| Formula | Space group | Case | Functional | Remark | Computed band gap [eV] | measured |
|---|---|---|---|---|---|---|
| zinc-blende BP | F-43m | - | HSE06+D3 | - | 1.9 | band gap 2.1 eV |
| Cs3Sb2Br9 | P-3m1 | on the r2SCAN+rVV10 structure | HSE06 | - | 2.4 | optical gap 2.31 eV (layered vacancy-ordered perovskite, powder, UV-vis reflectance) |
| α-TeO₂ | P4₁2₁2 | - | HSE06, corrected for spin-orbit coupling | - | 4.1 | optical gap 3.75 eV (α) |
| Tl₃VS₄ | I4̄3m | on the r2SCAN+rVV10 structure | G₀W₀@HSE06 | - | 3.0 | band gap 1.76 eV (cubic, photoconductivity) |
| CdI2-type SnSe₂ | - | - | MS2 | - | 1.0 | band gap 1.23 eV (piezoreflectance and absorption) |
| monoclinic CdSiO₃ | - | - | B3LYP | - | 4.6 | band gap 5.1 eV (powder, 10 K, synchrotron UV-VUV luminescence excitation edge) |
| stolzite (PbWO₄) | - | - | HSE06 | - | 4.6 | optical gap 3.8 eV (Urbach fit of room-temperature absorption edge) |
| delafossite AgInO₂ | - | - | r²SCAN0 | - | 2.7 | optical gap 1.9 eV (optical onset) |
| orthorhombic perovskite SmScO₃ | - | on the r2SCAN structure | LC-ωPBE | 4f levels left out | 11.8 | SmScO3 (Pnma): band gap 5.55 eV (film, ellipsometry) |
| defect chalcopyrite CdIn₂Te₄ | I4̄ | on the r2SCAN+rVV10 structure | B3LYP | - | 1.9 | band gap 1.15 eV (293 K, indirect, unpolarized, optical absorption) |
| Nd₄InSbS₉ | P4₃2₁2 | on the r2SCAN structure | G₀W₀@HSE06 | 4f levels left out | 3.7 | Nd4InSbS9 (tetragonal): band gap 2.12 eV |
| Tl₃PS₄ | Pnma | - | r²SCANh | - | 3.0 | band gap 2.2 eV (from P K emission and absorption edges, error 0.3 eV, X-ray emission and absorption) |
| Na₂Ga₂GeS₆ | Fdd2 | on the r2SCAN structure | QSGW | - | 5.2 | band gap 3.29 eV (orthorhombic) |
| Zn2P2S6 | C2/m | - | r²SCANh | - | 3.2 | band gap 3.5 eV |
| orthorhombic perovskite LaScO₃ | - | on the r2SCAN structure | r²SCAN with spin-orbit coupling | - | 4.5 | band gap 6.0 eV (onset of optical conductivity) |
| RbCoF₃ | Pm3̄m | - | HSEsol | - | 4.8 | - |